| compound | symmetry | expt. | functional | shear modulus [GPa] | Young's modulus [GPa] |
|---|---|---|---|---|---|
| Sc₂Si₂O₇ | P4₃2₁2 | Sc2Si2O7 (beta (type C), C2/m): Young's modulus = 229 GPa (ceramic, 300 K, nanoindentation) | r²SCAN+rVV10 | 93 | 240 |
| zirconium tungsten nitride (Zr₂WN₂) | P4/nmm | - | r2SCAN | 160 | 401 |
| Zn₇O₆S | C2 | - | r2SCAN | 40 | 110 |
| Mo₂Se₃S | P6̄m2 | - | r²SCAN+rVV10 | 36 | 88 |
| Se₂S | P2₁/c | - | r2SCAN | 7.4 | 18.3 |
| ScCoB2 | Cmcm | - | PBEsol | 152 | 371 |
| Hf₂B₂Bi | P6̄m2 | - | r2SCAN | 70 | 182 |
| Hg2In2Se5 | C2 | - | r²SCAN+rVV10 | 15 | 39 |